Calculated properties

KYIn2I6 (R3) was studied in r2SCAN meta-GGA (remark: doubtful), where its electron effective mass m* equals 1.63 m0. Cs2SnCl2At2 (I4/mmm) was studied in HSE06 hybrid DFT, where its electron effective mass m* equals 0.30 m0. PdSnS2Te (C2/m) was studied in r²SCAN+rVV10, where its mass density equals 5.275 g/cc, its mean nearest-neighbour (NN) spacing equals 2.441 angstrom, its cell length a equals 15.32 angstrom, its b equals 3.730 angstrom, its cell length c equals 9.897 angstrom and its interaxial angle β in the conventional cell equals 111.8 °. Ti6NiBi2 (P-62m) was studied in r2SCAN meta-GGA (remark: without LO-TO splitting), where its highest-frequency Γ mode without LO–TO splitting equals 280 cm^-1. Within QSGW, AlBN2 (P3m1) is found to have a calculated direct band gap of 7.517 eV. Within PBEsol+DMFT, HfVSi (P-62m) is found to have a max. long-lived d moment (PM state) of 0.798 Bohr magnetons, a maximum instantaneous local moment of a d shell of 2.034 Bohr magnetons and a mass enhancement factor of 1.660. CdCN2 (R-3m) was studied in r2SCAN meta-GGA, where its modulus of rigidity (Hill average) equals 23.42 GPa, its Young's modulus (Voigt–Reuss–Hill average) equals 65.12 GPa, its C11 equals 120.9 GPa, its C12 equals 62.40 GPa and its C13 equals 81.46 GPa. Within HSE12s, ordered Hf2Fe2CuRhAl0.5In1.5 (Fmm2) ((001) in-plane biaxial strain of -0.5%) is found to have a net spin moment of 0.34 μB/atom. UCuP2 (I4/mmm) ((001) plane strained biaxially by +4.5%, remaining dimensions unchanged) was studied in HSE12s, where its calculated band gap equals 0.00 eV. Within rVV10, 6R-TaSe2 (R3m) is found to have a volume per atom of 22.7 Å³ per atom. In the lab, TaSe2 (P63/mmc) shows a volume of 21.58 Å³/atom (diffraction). Within TASK, CuPbH6 (R-3m) is found to have a D(E) averaged from about 0.2 eV below to about 0.2 eV above EF of 0.147 states/eV per atom. SrAu2GeO4 (I222) (-3% [010] uniaxial strain, lateral dimensions fixed) was studied in HSE06 hybrid DFT, where its calculated band gap equals 1.29 eV.